Crystal & Space group & Case & Method & Mean atomic volume [Å^3/atom] & measured \\
\hline
ScGaAl₂N₄ & Cmmm & - & PBEsol & 9.4 & - \\
AgAlTe₂ (silver aluminium telluride) & I4̄2d & - & r²SCAN & 30.7 & volume 29.31 Å³/atom (diffraction) \\
V₃RuN & Pm3̄m & - & HSE12s & 11.4 & - \\
ordered In₀.₂Al₀.₈N & R3̄m & external pressure of 4 GPa & PBEsol & 9.0 & - \\
HfNbN₂ & Pmmn & - & r²SCAN & 11.2 & - \\
LiRuF₆ & P312 & - & HSE06 & 12.4 & - \\
ScKTe₂ & P3̄m1 & - & vdW-DF2 & 35.3 & - \\
Ag₂HgGeSe₂Te₂ & Fmm2 & - & HSE06 & 29.6 & - \\
ZrTiAg₂Si₄ & P4mm & - & PBEsol & 15.7 & - \\
SrCaPb₂O₆ & Pmc2₁ & - & HSE06 & 14.1 & - \\
Ga4Al3N5As2 & Cm & - & PET-MAD-S 1.6 (machine-learned potential) & 13.6 & - \\
cubic trivanadium silicide & - & - & PET-MAD-S 1.6 (machine-learned potential) & 12.8 & volume 13.03 Å³/atom (diffraction) \\
rock-salt calcium selenide & - & under uniaxial strain of +0.5% in the [111] direction & PET-OMat-S (machine-learned potential) & 26.6 & - \\
Ga₇NP₆ & I4̄m2 & - & r²SCAN & 18.8 & - \\
Sr₈RuIr₃ & Pm3̄m & under uniaxial strain of +2% in the [111] direction & TM & 31.3 & - \\
KRb3Pd2H4 & Amm2 & -0.8% uniaxial strain along [010] & MACE-MPA-0 (machine-learned potential) & 23.3 & - \\